{"formula": "Ag1 Co4 Ti5", "sg": "P4/mmm", "xc": "DFT-r2SCAN", "remark": "doubtful", "V/N [Å^3/atom]": 14.1}
{"formula": "Cd1 Pb3 Se1 Te3", "sg": "Cm", "case": "+3% (001) biaxial strain", "xc": "PET-OMat-S (machine-learned potential)", "V/N [Å^3/atom]": 33.3}
{"formula": "Ni1 Pd7", "sg": "Fm-3m", "case": "spin-unpolarized", "xc": "DFT-r2SCAN", "V/N [Å^3/atom]": 14.5}
{"formula": "Ge2 Mn1", "sg": "P4/mmm", "case": "FM ordering", "xc": "DFT-PBEsol", "V/N [Å^3/atom]": 14.5}
{"formula": "C14H14N4O6", "sg": "P-1", "case": "uniaxial strain ε = +3% along [100]", "xc": "r2SCAN+D3(BJ)", "V/N [Å^3/atom]": 8.8, "measured": "unstrained C14H14N4O6 (P-1): volume 8.87 Å³/atom (100 K, diffraction)"}
{"formula": "Si4 Ta1 V2 W4 Zr1", "sg": "Amm2", "xc": "DFT-PBEsol", "V/N [Å^3/atom]": 14.7}
{"formula": "WFe5", "sg": "P-62m", "xc": "PET-OMat-S (machine-learned potential)", "V/N [Å^3/atom]": 11.3}
{"formula": "Fe1 Mn1 Ni1 Pt1", "sg": "Pmmm", "xc": "DFT-PBEsol", "V/N [Å^3/atom]": 12.3}
{"formula": "Mg4CrSTe4", "sg": "I-4", "xc": "DFT-r2SCAN", "V/N [Å^3/atom]": 30.5}
{"formula": "N2 Sr1 Zr1", "sg": "R-3m", "xc": "DFT-PBEsol", "V/N [Å^3/atom]": 14.3}
{"formula": "B4 Cr3", "sg": "Immm", "xc": "HISS+SOC", "V/N [Å^3/atom]": 7.6, "measured": "volume 8.20 Å³/atom (diffraction)"}
{"formula": "As2 Se3", "sg": "C2/m", "case": "at 4.5 GPa", "xc": "HSE06+D3", "V/N [Å^3/atom]": 21.2, "measured": "As2 Se3 (C2/m) at ambient pressure: volume 23.13 Å³/atom (diffraction)"}
{"formula": "La2Pd4Pt2Al", "sg": "C2/m", "xc": "CHGNet 0.3.0 (machine-learned potential)", "V/N [Å^3/atom]": 19.4}
{"formula": "Cr3 Mo5", "sg": "Im-3m", "xc": "SevenNet-l3i5 (machine-learned potential)", "V/N [Å^3/atom]": 14.3}
{"formula": "Fe1 Si2 Ta2", "sg": "P4/mbm", "xc": "optB88-vdW", "V/N [Å^3/atom]": 14.4}
{"formula": "Mn1 Ni2 Ta1", "sg": "P4/mmm", "xc": "DFT-PBEsol", "V/N [Å^3/atom]": 12.1}